We ran HSE06 on Cu2S2SnTe (Imm2, #44) and found that its calculated E_gap is 0.82 eV.

We ran HSE06 on Mg6SSe5 (C2/m, #12) and found that its calculated E_gap is 2.79 eV.

When BMg2N3Zn (P6_3/mmc, #194) is calculated with HSE06, the calculated E_gap is 2.10 eV.

When AlCuSTe (Cc, #9) is calculated with r2SCAN+rVV10, the calculated E_gap is 1.81 eV.

When the barium strontium yttrium oxide BaSrY4O8 (Pmc2_1, #26) is calculated with DD-RSH-CAM with spin-orbit coupling, the calculated E_gap is 6.34 eV.

We ran r2SCAN on Cs5K4Au intermetallic (I4/mmm, #139) and found that its calculated E_gap is 0.00 eV.

When the silver iron iodide Ag2FeI4 (I-42m, #121) is calculated with r2SCANh, the calculated E_gap is 2.07 eV.

When Sr3Al2As4 (C2/c) is calculated with DD-r2SCANH with spin-orbit coupling, the calculated E_gap is 2.04 eV.

When ordered Hg0.5Zn0.5O (R-3m, #166) is calculated with HSE06, the calculated E_gap is 2.23 eV.

When the calcium cadmium oxide CaCd7O8 (P-6m2, #187) is calculated with HSE06, the calculated E_gap is 1.34 eV.

We ran HSE06 on Ag2SSnTe2 (Cmc2_1, #36) and found that its calculated E_gap is 0.58 eV.

When O2Pb3Se (Cmcm, #63) is calculated with HSE06, the calculated E_gap is 1.53 eV.

When GeIn2S (I-42d, #122) is calculated with HSE06, the calculated E_gap is 0.62 eV.

We ran HSE06 on PbZrO4 (I41/a) and found that its calculated E_gap is 3.00 eV.

We ran DD-RSH-CAM with spin-orbit coupling on gamma-AlBaF5 and found that its calculated E_gap is 13.91 eV.

When ordered PbSe0.5S0.5 (R-3m, #166) is calculated with G0W0 with spin-orbit coupling, the calculated E_gap is 0.32 eV. As measured, PbSe0.5S0.5 (alloy, Fm-3m) has a band gap of 0.33 eV (300 K).

We ran DD-RSH-CAM with spin-orbit coupling on AlO3Y perovskite and found that its calculated E_gap is 8.83 eV.

When O5SbTl5 (Cmc2_1, #36) is calculated with HSE06, the calculated E_gap is 2.06 eV.

We ran r2SCAN on La2Rh4In3 intermetallic (Cmce, #64) and found that its calculated E_gap is 0.00 eV.

We ran HSE06 on Li4TiO4 (Cmcm) and found that its calculated E_gap is 6.56 eV.

We ran HSE06 on SrS2 (I4/mcm) and found that its calculated E_gap is 2.34 eV. Measurements on SrS2 (C2/c) find a band gap of 2.47 eV (nanostructure, diffuse reflectance).

We ran HSE06 on tetragonal perovskite O3PbV and found that its calculated E_gap is 3.18 eV.

When the barium titanium oxide BaTi4O9 (P4/n, #85) is calculated with HSE06, the calculated E_gap is 4.84 eV. In the lab, BaTi4O9 (Pmmn) shows a band gap of 3.7 eV.

When chalcopyrite MgP2Si is calculated with HSE06, the calculated E_gap is 1.99 eV. In the lab, it shows a band gap of 2.03 eV (chalcopyrite).

We ran G0W0 with spin-orbit coupling on CdHgSeTe (I2_12_12_1, #24) and found that its calculated E_gap is 0.38 eV.

We ran r2SCAN on HoFe6Ga6 intermetallic (Immm, #71) (remark: 4f levels left out) and found that its calculated E_gap is 0.00 eV.

When the barium vanadium oxide Ba3V2O8 (R-3m, #166) is calculated with r2SCAN+rVV10, the calculated E_gap is 4.19 eV. Experiment gives Ba3V2O8 (R-3m) an optical gap of 4.0 eV (rhombohedral, fundamental absorption boundary, optical absorption).

When As2S5 (Fdd2, #43) is calculated with HSE06, the calculated E_gap is 2.42 eV. Measurements on As2S5 (amorphous) find an optical gap of 2.2 eV (optical absorption edge).

We ran r2SCAN on Li5ZnTl intermetallic (R3m, #160) and found that its calculated E_gap is 0.00 eV.

When CoLaOP (P4/nmm, #129) is calculated with HSE06, the calculated E_gap is 0.00 eV. Experiment gives CoLaOP (P4/nmm) a band gap of 0 eV (metallic, no gap).

We ran TASK on BO4V (I-4, #82) and found that its calculated E_gap is 3.63 eV.

We ran r2SCAN+rVV10 on the calcium aluminum fluoride Ca2AlF7 (Pnma, #62) and found that its calculated E_gap is 8.12 eV.